Calculated properties

SCAN+rVV10 gives KCsBrI (R3m) (remark: doubtful) a harmonic mean of the directional hole effective masses of 1.524 m_e.
DFT (PBEsol) gives W$_2$N (P6$_3$/mmc) an e-ph resistivity at room temperature (I ∥ ab) of 23.00 μΩ cm, a ρ$_c$ (phonon-limited, 300 K) of 19.85 μΩ cm, a λ$_e$-ph of 0.610 and an electronic mean free path ℓ at room temperature of 4.018 nm. Experimentally, W2N (β, Fm-3m) has a resistivity of 71 μΩ cm (298 K).
DFT (r2SCAN) predicts that Ag$_5$Se (P$\bar{6}$2m) has a volume of 18 Å3/atom.
mBEEF gives V$_2$Nb$_4$C$_3$ (P31m) a ΔH$_f$ of -0.5 eV/atom.
HSE12s predicts that L10 PdMn has a calculated E$_{gap}$ of 0.0 eV.
DFT (r2SCAN) predicts that SnMg$_2$GeN$_4$ (Pmn2$_1$) (-0.5% uniaxial strain along [100]) has a lattice constant a of 6.500 angstrom, a unit-cell edge length b of 5.864 angstrom, a lattice parameter c of 5.334 angstrom, a mass per unit volume of 4.835 g cm⁻³, an average nearest-neighbor distance ⟨d$_{NN}$⟩ of 1.937 angstrom and a distance from germanium to the closest atom in its first coordination shell of 1.860 angstrom.
DFT (PBEsol) predicts that CaAuSi (P-6m2) (on the lattice of SrAuSi) has a room-temperature resistivity of 20 μΩ cm.
DFT-LDA predicts that AlB$_3$P$_3$As (Pm) has a Θ$_D$ (elastic) of 742.0 K.
DFT (PBEsol) gives FePtO3 (R-3) (remark: not the ground state) a density of states N(E) averaged over approximately E$_F$ ± 0.2 eV of 0.895 states/eV per atom and a largest on-site spin moment of 3.452 μ_B.
LAK predicts that WMo$_2$Nb (P4/mmm) (remark: doubtful: it includes the strain energy of another functional's geometry) has an enthalpy of mixing ΔH$_{mix}$ from the P4/mmm end members NbW$_3$ and NbMo$_3$ of -21.31 meV/atom.
optB88-vdW gives Pb$_5$C$_2$Ge$_2$Sn (R3m) a calculated E$_{gap}$ of 0.0 eV.
HSE12s gives beta-PbO2 (P42/mnm) (-2.4% biaxial strain in the (100) plane) a volume of 13 Å3/atom. In experiments on unstrained PbO2 (P42/mnm), the volume is 13.88 Å³/atom (diffraction).
SevenNet-l3i5 (machine-learned potential) predicts that Li$_3$PTe$_4$ (I$\bar{4}$3m) has a ΔH$_f$ of -0.5 eV/atom.
hybrid DFT (HSE06) predicts that Ca$_3$SeC$_3$ (P$\bar{6}$m2) (-0.75% uniaxial strain along [0001]) has a lattice constant a of 4.082 angstrom, a lattice parameter c of 9.172 angstrom, a mass per unit volume of 2.951 g cm⁻³, an average nearest-neighbor distance ⟨d$_{NN}$⟩ of 2.121 angstrom, a distance from selenium to the closest atom in its first coordination shell of 2.958 angstrom and a distance from selenium to the furthest atom in its first coordination sphere of 2.958 angstrom.
r²SCAN+D3(BJ) predicts that CuC$_4$N$_2$H$_4$Cl$_2$ (C2/m) (at 3 GPa) has a largest on-site spin moment of 0.606 μ_B.
DFT (PBEsol) predicts that GaAlRbCsS$_4$ (C2) has a calculated E$_{gap}$ of 3.1 eV.
PBE0 gives ordered In$_{0.75}$Al$_{0.25}$N (P$\bar{4}$3m) a calculated E$_{gap}$ of 2.2 eV.
DFT (PBEsol) gives CrB-type ScSi (Cmcm) (-3% uniaxial strain along [010], other dimensions held) a density of states N(E) averaged over approximately E$_F$ ± 0.2 eV of 0.510 states/eV per atom, an average electron speed at the Fermi level of 4.363 10⁵ m/s, an elastic strain energy of 13.60 meV/atom and a uniaxial tensile stress (negative in compression) of -8.589 GPa.
DFT-LDA gives rock-salt ZrP a ΔH$_f$ of -1.5 eV/atom.
GLLB-SC gives AlB$_3$N$_4$ (P$\bar{4}$3m) a calculated E$_{gap}$ of 5.9 eV.
SevenNet-0 (machine-learned potential) predicts that In$_3$N$_2$P (P3m1) (+3% uniaxial strain along [11-20]) has a lowest zone-center optical phonon frequency (negative if imaginary) of 20.23 cm-1.
DFT-LDA predicts that ordered In$_{0.75}$Al$_{0.25}$Sb (Amm2) has a volume of 32 Å3/atom.
PET-OMat-S (machine-learned potential) predicts that Cu$_3$Mg$_2$S$_4$Te (R3m) (-1.5% uniaxial strain along [0001]) (remark: without LO-TO splitting) has a maximum zone-center phonon frequency (no LO-TO splitting) of 395 cm-1.
HISS predicts that ZrNb2ReS8 (P3m1) (remark: doubtful) has a net magnetic moment μ of 0.2 μB per atom.